{"formula": "CaBaOS", "sg": "Cmcm", "xc": "MACE-MPA-0 (machine-learned potential)", "mean atomic volume [Å^3/atom]": 23.8}
{"formula": "Ga2In2PSbAs2", "sg": "C2", "case": "external pressure of 6 GPa", "xc": "DFT-PBE", "mean atomic volume [Å^3/atom]": 24.8}
{"formula": "Ti2SnO6", "sg": "C222", "xc": "rigid-ion Morse (force field)", "mean atomic volume [Å^3/atom]": 20.7}
{"formula": "ZrHfO4", "sg": "Cmmm", "case": "under biaxial strain of -1% in the (001) plane", "xc": "DFT-PBEsol", "mean atomic volume [Å^3/atom]": 12.4}
{"formula": "Au2ZnGeS4", "sg": "I-42m", "xc": "DFT-PBE", "mean atomic volume [Å^3/atom]": 22.4}
{"formula": "Mn3CoFe3", "sg": "Cm", "xc": "DFT-r2SCAN", "remark": "doubtful", "mean atomic volume [Å^3/atom]": 10.1}
{"formula": "B1 ZrC", "experiment": "volume 12.98 Å³/atom (298 K, diffraction)", "xc": "PET-OMAD-S (machine-learned potential)", "mean atomic volume [Å^3/atom]": 12.7}
{"formula": "hcp Cd", "sg": "P63/mmc", "experiment": "volume 21.59 Å³/atom (diffraction)", "xc": "DFT-PBE", "mean atomic volume [Å^3/atom]": 22.9}
{"formula": "Y2Cs2S3O", "sg": "Pm", "xc": "DFT-PBEsol", "mean atomic volume [Å^3/atom]": 25.9}
{"formula": "ZrHfSr2O6", "sg": "Fm-3m", "case": "external pressure of 3 GPa", "xc": "DFT (LDA)", "mean atomic volume [Å^3/atom]": 13.4}
{"formula": "Sn2CuAu", "sg": "P-3m1", "case": "uniaxial strain ∥ [1-100]: -0.75%", "xc": "DFT-PBE", "mean atomic volume [Å^3/atom]": 21.4}
{"formula": "TaAlW5Mo", "sg": "R3m", "xc": "DFT-r2SCAN", "mean atomic volume [Å^3/atom]": 16.0}
{"formula": "Ga2InP3", "sg": "P3m1", "case": "external pressure of 8 GPa", "xc": "DFT-PBE", "mean atomic volume [Å^3/atom]": 20.6}
{"formula": "baddeleyite-type NbNO", "sg": "P21/c", "case": "-1.5% biaxial strain in the (001) plane", "experiment": "unstrained NbNO (P21/c): volume 10.65 Å³/atom (diffraction)", "xc": "MACE-MPA-0 (machine-learned potential)", "mean atomic volume [Å^3/atom]": 11.0}
{"formula": "SiWO5", "sg": "I4mm", "xc": "DFT (LDA)", "mean atomic volume [Å^3/atom]": 14.4}
{"formula": "TiBi2PbO6", "sg": "R3", "xc": "MACE-MPA-0+D3(BJ) (machine-learned potential)", "mean atomic volume [Å^3/atom]": 15.1}
{"formula": "Pb4GeSeTe4", "sg": "R3m", "case": "+1.6% biaxial strain in the (0001) plane", "xc": "GFN1-xTB (tight binding)", "mean atomic volume [Å^3/atom]": 28.9}
{"formula": "Mo2RhNiAl4", "sg": "R-3m", "case": "at 8 GPa", "xc": "MACE-MPA-0 (machine-learned potential)", "mean atomic volume [Å^3/atom]": 13.3}
{"formula": "GdPd9Ga2", "sg": "I41/amd", "xc": "PBE+U", "mean atomic volume [Å^3/atom]": 16.8}
{"formula": "GaAlN2", "sg": "P3m1", "case": "+2.4% biaxial strain in the (0001) plane", "xc": "MACE-MPA-0+D3(BJ) (machine-learned potential)", "mean atomic volume [Å^3/atom]": 11.3}
{"formula": "LiNiP3O9", "sg": "R3", "xc": "DFT-PBE", "mean atomic volume [Å^3/atom]": 14.8}
{"formula": "wurtzite InAs", "sg": "P63mc", "experiment": "InAs (F-43m): volume 27.79 Å³/atom (diffraction)", "xc": "GFN1-xTB (tight binding)", "mean atomic volume [Å^3/atom]": 28.1}
{"formula": "rhombohedral MoS2", "case": "under biaxial strain of -3% in the (0001) plane", "experiment": "unstrained MoS2 (R3m): volume 17.68 Å³/atom (diffraction)", "xc": "PBE+D3(BJ)", "mean atomic volume [Å^3/atom]": 16.4}
{"formula": "CuAl", "sg": "P63/mmc", "experiment": "CuAl (C2/m): volume 14.03 Å³/atom (diffraction)", "xc": "PW91", "mean atomic volume [Å^3/atom]": 15.6}
{"formula": "spinel Mg2GeO4", "experiment": "volume 10.01 Å³/atom (diffraction)", "xc": "DFT-PBEsol", "mean atomic volume [Å^3/atom]": 10.1}
{"formula": "Zr3Ag3Hg2", "sg": "Pmm2", "case": "at 8 GPa", "xc": "DFT-r2SCAN", "mean atomic volume [Å^3/atom]": 18.8}
{"formula": "SrLi2", "sg": "Fd-3m", "xc": "DFT (LDA)", "mean atomic volume [Å^3/atom]": 29.3}
{"formula": "RbYCdN2", "sg": "P222", "xc": "PET-MAD-S 1.6 (machine-learned potential)", "mean atomic volume [Å^3/atom]": 24.7}
{"formula": "Al3AuCo", "sg": "P3m1", "case": "uniaxial strain ∥ [0001]: -1%", "xc": "EAM (force field)", "mean atomic volume [Å^3/atom]": 16.9}
{"formula": "wurtzite CuCl", "sg": "P63mc", "experiment": "volume 21.25 Å³/atom (diffraction)", "xc": "GFN1-xTB (tight binding)", "mean atomic volume [Å^3/atom]": 20.9}
{"formula": "Na3In", "sg": "I4/mmm", "xc": "PET-OMat-S (machine-learned potential)", "mean atomic volume [Å^3/atom]": 30.4}
{"formula": "As2S2Te", "sg": "I41md", "xc": "DFT-PBEsol", "remark": "doubtful", "mean atomic volume [Å^3/atom]": 27.1}